First-principles data

EuAl2Ge2 (space group P-3m1)
functional: r2SCAN+rVV10, with faces that a learned potential relaxed and DFT didn't
E_form of a 5 nm particle from MLFF-relaxed slabs not re-relaxed in DFT: -0.376 eV/atom

W
functional: r2SCAN
modulus of rigidity: 162 GPa
Young's modulus (Y): 417 GPa
experiment: shear modulus = 151.4 GPa (single crystal, maximum over crystal directions), Young's modulus = 407 GPa (wire)

AcCuC (space group C2/m), compare: mixture
functional: BEEF-vdW against the same mixture
BEEF-vdW decomposition energy ΔE_d (compound minus competing-phase mixture): 56 meV per atom

KIr2B2H (space group I4mm)
functional: r2SCAN
total magnetic moment per atom: 0.0 μB/atom

Er3Pt2 (space group P-3m1), compare: mixture
functional: PBEsol
remark: 4f levels left out
V_PBEsol: 23.06 Å^3/atom
E_form at the PBEsol level: -1.057 eV/atom

cubic PbZrO3 (space group Pm-3m)
functional: r2SCAN+rVV10, averaged at 300 K
avg. m_h*: 1.61 m0

La2PBr2 (space group P-3m1)
functional: vdW-DF3-opt2
energy cost of exfoliation per unit area (ΔE_exf): 13.4 meV/Å^2

Rb2LiBi (space group P6_3/mmc)
functional: HSE06+D3
enthalpy of formation: -0.5 eV/atom

GeO (space group P2_1/c)
functional: r2SCAN with spin-orbit coupling
E_inv (r2SCAN, negative for inverted bands): 2.37 eV

VO2(NO3) (space group P2_1/m), (001) surface plane
functional: r2SCAN+rVV10
E_vac − E_VBM (semilocal DFT): 8.69 eV
electron affinity (semilocal DFT): 6.77 eV

SrLuY3Si4 (space group Pmmn)
functional: r2SCAN
enthalpy of formation: -0.7 eV/atom

barium in Al7Ga14In15N36 of thickness 10 nm
functional: VASP (PBE+U)
E_t − E_v: 1.072 eV
electron capture barrier height: 0.215 eV
log10 of the SRH recombination lifetime: -7.34 s
log₁₀ η_int at 10 A/cm²: 1.29 %

WS2: monolayer WS2 with 4 O added and 1 S removed, structure 87910e
functional: r2SCAN
E_rel (start = 0): -5.79 eV

CoRhO3 (space group R3c)
functional: r2SCAN
bulk modulus K: 262 GPa

Ag/Ge(110) with an interlayer of H
functional: PBEsol
log10 of the gap-state density at midgap: 14.11 per eV and cm²
ideal work of adhesion: 0.485 J m-2

TlCdCl3 (space group Pnma), S on Cl's site
functional: the study of a defect (r2SCAN+rVV10, against HSE06's band edges, with one trapped carrier's self-interaction removed)
defect formation energy at mid-gap under the most favorable growth conditions: 0.03 eV

CaMg2F6 (space group Pbcn)
functional: r2SCAN
enthalpy of formation: -4.0 eV/atom

Th5Pb4 (space group P63/mcm), (10-10) surface
functional: r2SCAN
r²SCAN adsorption energy E_ads of molecularly adsorbed H2: -0.20 eV

(001) Sr3Zr2O7 surface (space group I4/mmm)
functional: r2SCAN
specific surface energy: 0.9 J m-2

threefold vacancy beside Sc and Al in HfO2, 4.4 nm on 3.58 nm of SiO2
functional: HSE06
BE: 2.02 eV

MoC/HfO2 (1.8 nm)/SiO2 (0.4 nm) with 1 La in the cap plane and 3 N in the oxygen plane
functional: PBE
ideal work of adhesion: 6.81 J m-2

KBF4 (space group I41/a)
functional: r2SCAN
total magnetic moment per atom: 0.0 μB/atom

delafossite CuRhO2
functional: r2SCAN
enthalpy of formation: -0.8 eV/atom

BaZr(BO3)2 (space group R-3)
functional: r2SCAN
r2SCAN electronic dielectric constant: 3.27

Ir2Be (space group I4/mmm)
functional: PBE
total magnetic moment per atom: 0.0 μB/atom

LaNiSi (space group I41md), (112) surface
functional: RPBE
E_ads(N) from RPBE: -0.99 eV

Hg impurity in 800-nm-thick Ga21In15N36 with a doping concentration of 3 × 10¹⁷ cm⁻³
functional: HSE06 multiphonon and radiative capture in SRH statistics
log10 of the SRH recombination lifetime: -5.89 s

LiAg2TaS4 (space group I-42m)
functional: r2SCAN+rVV10
mean atomic volume: 21 Å^3/atom

3R-CuInO2, interstitial H
functional: the study of a defect (r2SCAN+rVV10, against HSE06's band edges)
defect formation energy at mid-gap under the most favorable growth conditions: 1.63 eV

rhombohedral LaOF
functional: HSE06
theoretical lowest direct bandgap: 5.86 eV

LaZrNb8 (space group P4/nmm), (001) surface
functional: PBE
specific surface energy: 0.7 J m-2

ErV2Ga4 (space group I4/mmm)
functional: r2SCAN
mean atomic volume: 16 Å^3/atom
experiment: volume = 16.22 Å³/atom (diffraction)